DFT results

Crystal, Symmetry, expt., Method, Atomic volume [A^3/atom]
NbMoN₂, P6₃/mmc, -, MACE-MPA-0 (machine-learned potential), 10.4
ordered Sn₀.₂Si₀.₈, R3̄m, -, GFN1-xTB (tight binding), 23.7
alpha-bismuth, -, "volume 34.99 Å³/atom (4 K, diffraction)", LDA, 33.4
ordered Cd₀.₈Zn₀.₂O, R3̄m, -, SevenNet-l3i5 (machine-learned potential), 13.0